With SCAN, we obtain for rutile CrO2 [P42/mnm] a lattice constant a of 4.398 Å and a lattice parameter c of 2.909 Å. Experimentally, CrO2 (P42/mnm) has a = 4.421 Å (rutile). With optB86b-vdW, we obtain for tetragonal CsAuCl3 perovskite [I4/mmm] a lattice constant a of 7.372 Å and a lattice parameter c of 10.843 Å. When it is measured, a = 7.49, c = 10.87 Å (tetragonal perovskite superlattice). With revPBE+D3, we obtain for B2 GaRu [Pm3̄m, no. 221] a lattice constant a of 2.984 Å. In experiments on it, a = 3.01 Å (CsCl type). Calculations on NaCl-type HRb with HSE06 yield a lattice constant a of 6.020 Å. Experiment gives it a = 6.04 Å (NaCl type (B1)). Calculations on BaLa2In2Se7 [Pbam] with HSEsol yield a lattice constant a of 12.033 Å, a unit-cell edge length b of 12.850 Å and a lattice parameter c of 4.174 Å. Calculations on orthorhombic PtSi with PBE yield a lattice constant a of 5.663 Å, a unit-cell edge length b of 3.628 Å and a lattice parameter c of 5.990 Å. Experiment gives PtSi (Pnma) a = 5.93 Å (oP8, on the paper's own axes). With r²SCAN0, we obtain for InRbS₂ [C2/c, no. 15] a lattice constant a of 11.128 Å, a unit-cell edge length b of 11.127 Å, a lattice parameter c of 15.651 Å and a unit cell parameter beta of 100.30 deg. In experiments on InRbS2 (C2/c), a = 11.065, b = 11.064, c = 15.58 Å (single crystal, 153 K, single-crystal X-ray diffraction, on the paper's own axes). Calculations on Pb2O3 [P21/c] with BEEF-vdW yield a lattice constant a of 7.743 Å, a unit-cell edge length b of 5.803 Å, a lattice parameter c of 8.004 Å and a unit cell parameter beta of 112.71 deg. With r2SCAN, we obtain for Cu2ZnSiS4 [Pmn21] a lattice constant a of 7.316 Å, a unit-cell edge length b of 6.412 Å and a lattice parameter c of 6.120 Å. When Cu2ZnSiS4 (Pmn21) is measured, a = 7.437, b = 6.4, c = 6.139 Å (single crystal, 296 K, single-crystal X-ray diffraction, on the paper's own axes). Calculations on Fe₄O₅ [Cmcm, no. 63] with r2SCAN yield a lattice constant a of 2.838 Å, a unit-cell edge length b of 9.853 Å and a lattice parameter c of 12.561 Å. When Fe4O5 (Cmcm) is measured, a = 2.896, b = 9.822, c = 12.581 Å (diffraction, on the paper's own axes). With HSE06, we obtain for B2 AuCs a lattice constant a of 4.381 Å. Experiment gives it a = 4.263 Å (CsCl type). With BLYP, we obtain for CeRh3 [Pm-3m] a lattice constant a of 4.146 Å. As measured, CeRh3 (Pm-3m) has a = 4.012 Å (Cu3Au type).